With r²SCAN-L, we obtain for alpha-Nb2C (Pnma) a cell volume per atom of 14.1 Å³/atom.

Calculations on trirutile-type NiTa2O6 with LDA yield a longitudinal sound speed c_l of 6.22 km/s, a transverse sound speed c_T of 3.23 km/s and a θ_Debye of 475 K.

With B3LYP, we obtain for Cr2O3 (R-3c) a calculated E_g^dir of 4.65 eV. As measured, Cr2O3 (corundum, R-3c) has a smallest direct gap of 3.2 eV (film, 300 K, UV-Vis-IR absorption).

Calculations on Ce3Al (P63/mmc) with revPBE+D3 yield a formation energy from the elements of -0.10 eV/atom. In the lab, Ce3Al (P63/mmc) shows a formation enthalpy of -108 kJ/mol (powder, 300 K, direct isoperibol calorimetry).

Calculations on CsDyZnTe3 (Cmcm) with r²SCAN0 (remark: 4f levels left out) yield a calculated band gap of 3.04 eV. Experiment gives CsDyZnTe3 (Cmcm) a band gap of 2.12 eV (orthorhombic, approximate).

Calculations on CeIr2 (Fd-3m) with PBE0 yield a unit-cell edge length a of 7.636 angstrom. Experiment gives it a = 7.571 Å (C15 Cu2Mg type).

With vdW-DF2, we obtain for 211 MAX phase V2AlC a unit-cell edge length a of 2.955 angstrom and a cell parameter along the c axis of 13.246 angstrom. Measurements on V2AlC (P63/mmc) find a = 2.914, c = 13.141 Å (polycrystal, powder X-ray diffraction).

With rev-vdW-DF2, we obtain for LaIn3 (Pm-3m) a formation energy from the elements of -0.51 eV/atom. Measurements on it find a formation enthalpy of -49.94 kcal/mol, or -0.5414 eV/atom (AuCu3 type, 298 K, DTA).

With optB86b-vdW, we obtain for orthorhombic CaCl2 (Pnnm) a cell volume per atom of 27.4 Å³/atom. Measurements on it find a volume of 28.09 Å³/atom (diffraction).

Calculations on NiWO4 (P2/c) with r²SCAN+D4 (remark: with HSE06's ε∞) yield an ω_max(Γ) with LO-TO splitting of 901 cm^-1.

Calculations on Cd12Ge17B8O58 (P-4) with PBE+D3 yield a cell volume per atom of 11.3 Å³/atom. Experimentally, Cd12Ge17B8O58 (P-4) has a volume of 11.02 Å³/atom (293 K, diffraction).

With evGW0, we obtain for alpha-GeS (on the r2SCAN+rVV10 structure) a calculated E_g^dir of 1.89 eV. As measured, it has a smallest direct gap of 1.6 eV (single crystal, room-temperature absorption).